[DFT-r2SCAN] CsBe₂BO₃F₂ (R32), neutral interstitial Be, vs. pure elements, 36 atoms/cell (remark: doubtful: it includes the strain energy of another functional's geometry): formation energy = 3.39 eV
[PBEsol+D3(BJ)] sodium lithium oxide (Na₅Li₃O₄) (P-43m): formation energy = -1.45 eV per atom
[BLYP] HfSiO₄ (hafnium orthosilicate) (Cmmm), (010) facet, 12.9 Å thick film: electron affinity = 5.32 eV
[DFT (LDA)] Sn₂GeSiO₈ (Cmmm), neutral Sn vacancy, cell size N_atoms = 24 (remark: doubtful: the moment doesn't fit the electron count, so bands are partly filled on this k-mesh): net spin moment of the cell = 0.944 μB, largest spin moment on one atom = 0.184 μB
[LDA (VWN)] MnS (Fm-3m), (001) surface, 7.4 Å film (remark: not the ground state): calculated band gap = 0.00 eV
[BLYP] Pb₂SeTe (R-3m), (11-20) facet, 4.4 Å thick film: calculated smallest direct gap = 1.484 eV; vs experiment: bulk PbSe0.5Te0.5 (alloy, Fm-3m): band gap = 0.3 eV (300 K, optical gap)
[DFT-r2SCAN] PbGeO₄ (Cmmm), (010) facet, 13.7 Å thick film: calculated smallest direct gap = 0.313 eV
[DFT-PBE] corundum-type gallia, (0001) facet, 9.0 Å thick film: ionization energy = 7.01 eV
[DFT-r2SCAN] AgNbO₃ (silver niobium oxide) (R-3c): density = 6.104 g/cm³, mean distance to the nearest neighbour = 1.933 Å, lattice constant a = 6.027 Å, lattice constant c = 12.90 Å, mean distance from Nb to its 3 nearest neighbours = 1.824 Å; vs experiment: AgNbO3 (perovskite type): density = 6.782 g/cm³ (X-ray cell volume)
[AM05] ScInGaAl2N5 (Cm) (remark: doubtful): hole mass (harmonic mean over directions) = 1.742 m_e
[optB86b-vdW] intermetallic WMo₂ (Fmmm), (001) facet, 13.3 Å thick film: work function = 4.72 eV
[DFT-PBE] Si₂COS (Cc): density = 2.390 g/cm³, mean distance to the nearest neighbour = 1.798 Å, lattice constant a = 9.396 Å, lattice constant b = 6.252 Å, lattice constant c = 5.509 Å, β of the conventional cell = 93.26 °
[DFT-PBEsol] Cd4S3Te (R-3m), In substituting for Cd (next to 6 S), 1 in 16: substitution energy = -0.10 eV
[DFT-HSE06] Na4Ag4SeSTe2 (I4mm): calculated widest gap near the Fermi level = 1.022 eV, calculated gap between filled and empty levels = 1.022 eV
[DFT-PBEsol] Pt2GeSi (Pmma), (100) surface, 9.8 Å film: mean distance to the nearest neighbour = 2.448 Å, distance between the film's outermost nuclei = 7.657 Å, shortest distance between two atoms = 2.404 Å
[MACE-MPA-0 (machine-learned potential)] Pb2HfTiO6 (P4mm), neutral O interstitial, 30-atom cell, from the pure elements: formation energy = 1.17 eV
[DFT-PBEsol] SiO₂ (silicon dioxide) (Pna2₁), neutral Cu in an interstitial position, supercell of 24 atoms, under silicon-rich conditions (remark: doubtful: it includes the strain energy of another functional's geometry): formation energy = 3.97 eV
[PET-OMat-S (machine-learned potential)] Be₆TeSe₅ (Cm): formation energy = -0.72 eV per atom
[PBEsol+SOC] rhombohedral Bi (R-3m) (remark: doubtful): density of states within about 0.2 eV of the Fermi level = 0.071 states/eV per atom
[DFT-PBEsol] Ga₂InPAs₂ (I-4m2), (100) facet, 4.0 Å thick film: mean distance to the nearest neighbour = 2.387 Å, distance between the film's outermost nuclei = 4.074 Å, shortest distance between two atoms = 2.277 Å
[LAK] indium gallium antimonide (InGaSb₂) (P3m1), (11-20) facet, 9.1 Å thick film: electron affinity = 3.73 eV
[DFT-PBEsol] InTe (indium monotelluride) (C2/m), (010) facet, 8.9 Å thick film: surface energy = 0.28 J/m²
[DFT-PBEsol] scandium ruthenium iridium phosphide (Sc₃RuIr₂P₃) (Amm2): formation energy = -1.27 eV per atom
[PET-OMat-S (machine-learned potential)] Zn₂SeTe (P3m1), neutral Te vacancy (site 1 of 3), vs. pure elements, 36 atoms/cell: formation energy = 2.89 eV
[DFT-PBE] LaPd2Sb2 (P4/nmm), (100) surface, 9.4 Å film: density of states within about 0.2 eV of the Fermi level = 0.564 states/eV per atom
[DFT-PBE] ZrP2 (Pnma), Hf substituting for Zr, 1 in 8: density of states within about 0.4 eV of the Fermi level = 0.168 states/eV per atom
[DFT-r2SCAN] GaAlN2, (11-20) film, about 8 Å thick: calculated band gap = 2.47 eV
[DFT-PBE] intermetallic HfTi₂Ni₃Sn₃ (Imm2): density = 8.229 g/cm³, mean distance to the nearest neighbour = 2.570 Å, lattice constant a = 4.249 Å, lattice constant b = 12.74 Å, lattice constant c = 6.014 Å, mean distance from Ti to its 4 nearest neighbours = 2.591 Å
[DFT-PBE] platinum nickel silicide (PtNiSi₂) (P4mm), (110) facet, 9.2 Å thick film: density of states within about 0.2 eV of the Fermi level = 0.230 states/eV per atom
[HSE06@PBE] monoclinic HfO2 (P21/c), (010) surface, 7.8 Å film: calculated band gap = 3.36 eV; vs experiment: bulk HfO2 (monoclinic, P21/c): band gap = 6.0 eV (approximate)
[HSE06@PBE] indium gallium selenide (InGaSe₂) (R3m) (remark: doubtful: the step to a band edge, which was taken from another method's bands, may not hold here): calculated smallest direct gap = 0.745 eV
[DFT-PBE] L10 NiFe (P4/mmm), (101) facet, 12.1 Å thick film: magnetic moment = 1.63 μB per atom